Calculated properties

| Compound | Symmetry | Case | Theory | Atomic volume [Å³ per atom] | experimental value |
|---|---|---|---|---|---|
| CaMgAsI | No. 25 | (001) biaxial strain, ε = +1.5% | DFT (PBEsol) | 36 | - |
| WMoSe2Te2 | Imm2 | - | PET-OMat-S+D3(BJ) (machine-learned potential) | 22 | - |
| C | No. 227 | (001) biaxial strain, ε = -1% | GFN1-xTB (tight binding) | 5 | unstrained C (Fd-3m): volume 5.67 Å³/atom (diffraction) |
| niobium tungsten sulfide NbW3S8 | No. 44 | - | r2SCAN+D3(BJ) | 18 | - |
| ordered Ga0.5Al0.5P | No. 160 | - | PET-OMAD-S (machine-learned potential) | 20 | - |
| thorium nickel silicide ThNi2Si2 | No. 139 | - | DFT (r2SCAN) | 16 | volume 15.87 Å³/atom (diffraction) |
| tantalum tungsten carbide TaWC2 | No. 156 | - | DFT (PBEsol) | 13 | - |
| Zr2N2O | No. 139 | at 1.5 GPa | DFT (LDA) | 17 | - |
| ordered In0.5Al0.5P | No. 115 | (001) biaxial strain, ε = -0.8% | PW91 | 24 | - |
| Na9Sn4 | Cmcm | +2% biaxial strain in the (001) plane | DFT (PBEsol) | 29 | unstrained Na9Sn4 (Cmcm): volume 28.99 Å³/atom (diffraction) |
| lithium vanadium niobium oxide Li2VNbO6 | No. 146 | - | DFT (PBEsol) | 10 | - |
| intermetallic Hf2Rh | No. 140 | (100) biaxial strain, ε = -1% | DFT (r2SCAN) | 19 | - |